First-principles data

[MACE-MPA-0 (machine-learned potential)] Ba3CaPb2O9 (P-3m1, no. 164) (remark: without LO-TO splitting): top zone-centre optical mode = 536 1/cm
[DFT (LDA)] Na2AgPS4 (I-4, no. 82): directionally averaged hole effective mass (harmonic mean) = 0.993 m₀
[DFT-HSE06] MnFe8Pt3 (P2/m) (remark: not the ground state): net magnetic moment μ = 2.53 Bohr magnetons per atom
[ωB97X] La3Au3Sb4 (I-43d, no. 220): calculated band gap Eg = 4.40 eV; vs measured: band gap 0.15 eV (polycrystal, optical reflectivity)